- HfZrO4 (I41/a): PBE0@PBE computed direct gap Eg,dir 7.001 eV
- cubic Ba2ZrPbO6 (Fm-3m), +2% (111) biaxial strain, out-of-plane dimension fixed: PBE computed direct gap Eg,dir 1.460 eV
- monoclinic SnHfSiO6 (P2): PBE computed direct gap Eg,dir 3.707 eV
- SnS2 (tin(IV) sulfide), two-dimensional structure: r2SCAN computed direct gap Eg,dir 2.219 eV
- tetragonal Ge2TiSnO6 (P4mm): WC computed direct gap Eg,dir 2.467 eV
- rhombohedral ScInAl2O6 (R3): WC computed direct gap Eg,dir 3.329 eV
- w-boron arsenide: GW (G₀W₀@PBEsol) computed direct gap Eg,dir 2.944 eV; vs experiment: BAs (zinc blende, F-43m): smallest direct gap = 4.12 eV (300 K, spectroscopic ellipsometry)
- trigonal ordered MgS0.5Se0.5 (P3m1): PBE computed direct gap Eg,dir 2.885 eV
- orthorhombic ordered Sc0.75Ga0.25N (Pmmm): LDA (VWN) computed direct gap Eg,dir 0.367 eV
- ordered Bi2S0.5Se2.5, two-dimensional structure: HSE06@PBE computed direct gap Eg,dir 1.734 eV
- orthorhombic Hf3N2O3 (Cmcm): optB88-vdW computed direct gap Eg,dir 3.352 eV
- trigonal YAlN2 (P3m1), lattice fixed to that of InAlN2: HSEsol computed direct gap Eg,dir 3.718 eV
- wurtzite AlN (P63mc), at 12 GPa: GW (G₀W₀@PBEsol) computed direct gap Eg,dir 6.149 eV; vs experiment: AlN (wurtzite, P63mc) at ambient pressure: band gap = 6.28 eV (300 K)
- tetragonal ZrSi2N4 (I-42d): PBE computed direct gap Eg,dir 3.181 eV
- tetragonal Ba2PbSnH8 (P4mm): r²SCAN+rVV10 computed direct gap Eg,dir 0.201 eV
- Ta2O5 (Cmmm): HSE06@PBE computed direct gap Eg,dir 4.581 eV; vs experiment: Ta2O5 (Amm2): band gap = 4.0 eV (powder, diffuse reflectance)
- trigonal Na2BaMgP2O8 (P-3), (0001) in-plane biaxial strain of -0.75%: HSE06@PBE computed direct gap Eg,dir 7.130 eV
- tetragonal HgTl2Te4 (I-4): r2SCAN computed direct gap Eg,dir 0.164 eV
- rock-salt sodium hydride, (001) in-plane biaxial strain of +0.5%: HSE06@PBE computed direct gap Eg,dir 5.790 eV
- wurtzite gallium(III) phosphide (P6_3mc), (10-10) in-plane biaxial strain of +0.8%: GW (G₀W₀@PBE) computed direct gap Eg,dir 1.993 eV; vs experiment: GaP (P63mc): band gap = 2.19 eV (nanostructure, film, 10 K, photoluminescence excitation)
- trigonal ScInGa2O6 (P-3m1): PBEsol computed direct gap Eg,dir 2.303 eV
- HfGeTi2O8 (Pmm2), +1.5% shear strain between [010] and [001]: LDA computed direct gap Eg,dir 2.098 eV
- monoclinic CdSn5S6 (Pm): HSE06 computed direct gap Eg,dir 1.308 eV
- orthorhombic ordered Sn0.5Ge0.5O2 (Cmmm): PBE0@PBE computed direct gap Eg,dir 3.072 eV